Calculated properties

According to r²SCAN, orthorhombic AlAs2Ga3Sb2 (Pmm2, orthorhombic) has an atomic volume of 25.8 Å^3/atom.
According to SevenNet-l3i5 (machine-learned potential), Lu2GaAlO6 (R3) has an atomic volume of 11.4 Å^3/atom.
At the rev-vdW-DF2 level, trigonal Se3Sn2Te5W2 (P3m1, trigonal) shows an atomic volume of 26.5 Å^3/atom.
As measured, Ta2C (P-3m1) has a volume of 13.77 Å³/atom (293 K, diffraction). According to r²SCAN, α-Ta2C (P-3m1) has an atomic volume of 13.8 Å^3/atom.
At the GGA-PBEsol level, cubic Ba2AlTaO6 (barium aluminum tantalum oxide) (Fm-3m, cubic) shows an atomic volume of 12.5 Å^3/atom.
At the GGA-PBEsol level, trigonal HgSeTeZn (P3m1, trigonal) shows an atomic volume of 28.4 Å^3/atom.
According to GGA-PBEsol, Li2TaNbO6 (C2/c) has an atomic volume of 11.9 Å^3/atom.
At the EAM (force field) level, monoclinic intermetallic Ti2NiCu (P2_1/m, monoclinic) (ε_[001] = -0.75%, uniaxial) shows an atomic volume of 14.5 Å^3/atom.
At the GGA-PBEsol level, tetragonal Ba2PbZrO6 (barium lead zirconium oxide) (P4/mmm, tetragonal) shows an atomic volume of 15.1 Å^3/atom.
In the lab, unstrained OZn (P63mc) shows a volume of 11.90 Å³/atom (298 K, diffraction). According to MACE-MPA-0 (machine-learned potential), wurtzite OZn (+0.75% equibiaxial strain in (0001)) has an atomic volume of 12.5 Å^3/atom.
At the PET-MAD-S 1.6 (machine-learned potential) level, Ga2AlP3 (P3m1) shows an atomic volume of 20.4 Å^3/atom.
According to PET-MAD-S 1.6 (machine-learned potential), orthorhombic CRuS (Pmn2_1, orthorhombic) has an atomic volume of 11.8 Å^3/atom.
According to AM05, rhombohedral intermetallic FeCoNi2 (R-3m, rhombohedral) has an atomic volume of 10.5 Å^3/atom.
At the PET-MAD-S 1.6 (machine-learned potential) level, monoclinic HfZrTi2Si8 (hafnium zirconium titanium silicide) (Cm, monoclinic) shows an atomic volume of 15.3 Å^3/atom.
According to r²SCAN, cubic TlP (thallium phosphide) (Pm-3m, cubic) has an atomic volume of 22.4 Å^3/atom.
Experimentally, Ca (Fm-3m) has a volume of 43.63 Å³/atom (299 K, diffraction). At the MEAM (force field) level, alpha-Ca shows an atomic volume of 43.4 Å^3/atom.